Computed values

* orthorhombic Se (C2221, #20), +0.5% strain applied along the [100] axis: CAM-B3LYP calculated lowest direct bandgap 4.789 eV; vs observed: unstrained Se (P3221): smallest direct gap = 1.95 eV (at an unstated temperature)
* hexagonal delafossite CuO2Y, biaxial ε∥ = -2.4%, (10-10) plane: hybrid DFT (HSE06) calculated lowest direct bandgap 4.018 eV
* Zn4Si3GeO12 (P-1), at 10 GPa: WC calculated lowest direct bandgap 3.841 eV
* 2H-S2W, +3.6% [1-100]/[0001] shear strain: DFT (LDA) calculated lowest direct bandgap 1.835 eV; vs observed: unstrained S2W (P63/mmc): smallest direct gap = 2.0 eV (300 K, A exciton transition energy, exciton binding not added)
* tetragonal NaNbO6W (P-421m, #113), biaxial ε∥ = +1%, (001) plane: GW (G₀W₀@HSE06) calculated lowest direct bandgap 4.352 eV
* cubic AlIrMgZr (F-43m, #216): DFT (r2SCAN) calculated lowest direct bandgap 1.704 eV
* chalcopyrite GeMgP2: MS-B86bl calculated lowest direct bandgap 1.819 eV; vs observed: GeMgP2 (sphalerite, F-43m): band gap = 2.0 eV
* tetragonal AgAlHfSe4 (I-4, #82): HSE03 calculated lowest direct bandgap 2.814 eV
* monoclinic HfMo4O16Zr (C2, #5), biaxial ε∥ = -0.5%, (001) plane: DFT (r2SCAN) calculated lowest direct bandgap 3.352 eV
* monoclinic Bi3GaS3Te3 (Pm, #6), in the Bi3SbS3Te3 lattice: hybrid DFT (HSE06) calculated lowest direct bandgap 1.230 eV
* orthorhombic I3Sc (Cmcm, #63): DSH calculated lowest direct bandgap 3.614 eV
* rhombohedral Cd3S2Te2Zn (R3m, #160): AM05 (remark: doubtful: the gap is so narrow that the bands may be crossed or inverted) calculated lowest direct bandgap 0.112 eV
* orthorhombic C2H4S2 (Pna21, #33), under 3 GPa: r²SCAN+D4 calculated lowest direct bandgap 2.211 eV
* orthorhombic perovskite CdO3Ti (Pnma, #62), under uniaxial strain of +1.6% in the [001] direction, other dimensions fixed: hybrid DFT (HSE06) calculated lowest direct bandgap 3.648 eV, median photon energy hν for optical transitions 6.794 eV; vs observed: unstrained CdO3Ti (Pnma): band gap = 2.8 eV (powder, diffuse reflectance)
* tetragonal Al4As4InSb (I-4m2, #119): hybrid DFT (HSE06) calculated lowest direct bandgap 1.623 eV
* rhombohedral Al3As2In4P5 (R3m, #160), +1% strain applied along the [11-20] axis: DFT (r2SCAN) calculated lowest direct bandgap 1.325 eV
* tetragonal Li2SeTeTl2 (P4mm, #99), in the K2Li2SeTe lattice: hybrid DFT (HSE06) calculated lowest direct bandgap 1.564 eV
* tetragonal AgB2LiS4 (I-4, #82): TPSSh (remark: doubtful: the run may have ended in a false, metastable or unconverged electronic or spin state) calculated lowest direct bandgap 3.253 eV
* orthorhombic N (Cmcm, #63): rev-vdW-DF2 calculated lowest direct bandgap 6.864 eV; vs observed: N2 (Pa-3): optical gap = 8.5 eV (film, 6 K, VUV absorption)
* Mg6SSeTe4 (P3m1), +3.38% shear strain between [0001] and [11-20]: DFT-PBEsol calculated lowest direct bandgap 1.719 eV
* Te (P3121): DFT (r2SCAN) calculated lowest direct bandgap 0.528 eV; vs observed: band gap = 0.34 eV (crystalline Te)
* monoclinic C4H10F4SnS2 (P21/c, #14): SCAN0 calculated lowest direct bandgap 6.650 eV
* cubic BeMg3S4 (P-43m, #215): HSEsol calculated lowest direct bandgap 4.550 eV, directional harmonic mean hole mass ⟨1/mh*⟩⁻¹ 0.699 m_e
* Tl2TeS4 (C2/m): PBEsol+D3(BJ) calculated lowest direct bandgap 0.830 eV